DFT results

| crystal | symmetry | theory | result | measured |
|---|---|---|---|---|
| rhombohedral Be4CoCuO6 | R-3m | r²SCAN+U | calculated least direct gap 3.17 eV | - |
| trigonal Ga2MgN2 | P3m1 | hybrid DFT (HSE06) | calculated least direct gap 2.18 eV; calculated band gap with spin-orbit coupling 2.11 eV | - |
| cubic AgSe | Pa-3 | hybrid DFT (HSE06) | calculated least direct gap 1.91 eV | - |
| trigonal Au2CaO6 | P-31m | hybrid DFT (HSE06) | calculated least direct gap 3.01 eV; calculated band gap with spin-orbit coupling 2.73 eV | - |
| orthorhombic Li2Mg2S3 | Imm2 | HSE06+D3 | calculated least direct gap 4.69 eV; density 2.00 g/cm³; energy above competing phases 112 meV/atom | - |
| orthorhombic BiO6SbW | Pca2_1 | hybrid DFT (HSE06) | calculated least direct gap 2.86 eV | - |
| monoclinic BaF4OTi | Pc | r²SCANh | calculated least direct gap 5.67 eV; density 4.73 g/cm³ | - |
| monoclinic MgSb2 | P2_1/c | hybrid DFT (HSE06) | calculated least direct gap 0.98 eV | - |
| monoclinic AuF5Pb | C2/c | hybrid DFT (HSE06) | calculated least direct gap 2.72 eV | - |
| chalcopyrite P2SiZn | - | hybrid DFT (HSE06) | calculated least direct gap 1.98 eV | smallest direct gap = 2.96 eV (298 K) |
| monoclinic InIrNa2S4 | P2/m | DFT (r2SCAN) | calculated least direct gap 1.47 eV | - |
| monoclinic CaLi2Nb4O8 | P2/m | DFT (r2SCAN) | calculated least direct gap 1.63 eV | - |
| rhombohedral AsS3Sc | R-3 | hybrid DFT (HSE06) | calculated least direct gap 1.90 eV | - |
| rutile SnO2 | P42/mnm | hybrid DFT (HSE06) | calculated least direct gap 2.84 eV | band gap = 3.8 eV (rutile, powder, UV-vis-NIR diffuse reflectance) |
| monoclinic Ag2SiTe4Zn | Pc | hybrid DFT (HSE06) | calculated least direct gap 1.64 eV | - |
| cubic O6Te2Zr | Pa-3 | PBE0 | calculated least direct gap 5.66 eV; density 4.18 g/cm³; energy above competing phases 6 meV/atom | - |